First-principles data

Crystal  Space group  Case  Method  Remark  Cell volume per atom [Å³ per atom]  lab value
IrCo8  I4/mmm  4 GPa  DFT (PBEsol)  -  11  -
YMnTiSn2  I-4m2  -  DFT (PBEsol)  doubtful  21  -
Hf3Ta4TiSi4  Amm2  -  DFT (r2SCAN)  -  17  -
C4H12Al2B12Cl12  P21/c  3 GPa  vdW-DF-cx  -  13  C4H12Al2B12Cl12 (P21/c) at ambient pressure: volume 15.47 Å³/atom (100 K, diffraction)
ZnAl2SnN4  Pm  -  MACE-MPA-0+D3(BJ) (machine-learned potential)  -  12  -
ScCuS2O8  C2/m  -  DFT (r2SCAN)  -  14  -
zinc-blende cadmium selenide  -  under biaxial strain of +1.6% in the (110) plane  PET-OMAD-S (machine-learned potential)  -  29  unstrained CdSe (P63mc): volume 28.05 Å³/atom (diffraction)
TaRu5Si4  P4/mmm  -  SOGGA  -  13  -
RbGeTe2  I4/mcm  -  DFT (r2SCAN)  -  35  -
Mg2RhAl3  R-3m  -  DFT (r2SCAN)  -  17  -
In4N3P  R3m  -  GFN1-xTB (tight binding)  -  20  -
InGa4P2As3  Imm2  under biaxial strain of -4.5% in the (001) plane  PET-OMAD-S (machine-learned potential)  -  22  -
Sn6CuTeSe  P-6  -  SevenNet-l3i5 (machine-learned potential)  -  27  -
hexagonal ditantalum nitride  P-31m  under biaxial strain of -0.75% in the (0001) plane  DFT (PBEsol)  -  13  -
InSnSb  F-43m  -  sX-LDA  -  30  -
Fe4Co2PtNi3  Amm2  at 3 GPa  DFT (PBEsol)  -  11  -
In4GaN5  I-4  under biaxial strain of +2.4% in the (001) plane  r²SCAN+D4  -  15  -
methylammonium hexafluorosilicate  C2/c  -  r²SCAN+rVV10  -  9  -
LaCoSn6  P4/mmm  -  hybrid DFT (HSE06)  -  26  -
ScRhSnAl4  P4/mmm  -1% biaxial strain in the (100) plane  HISS  -  17  -
Cu2CdSiTe4  C2  -  PET-OMat-S+D3(BJ) (machine-learned potential)  -  27  -
zinc telluride  P63/mmc  6 GPa  DFT (PBEsol)  -  25  ZnTe (F-43m) at ambient pressure: volume 28.08 Å³/atom (diffraction)
C16H6S6  C2/c  -  r²SCAN+D3(BJ)-ATM  -  13  volume 12.73 Å³/atom (160 K, diffraction)
Na5H4F  R-3m  under biaxial strain of -1% in the (0001) plane  PET-MAD-S 1.6 (machine-learned potential)  -  13  -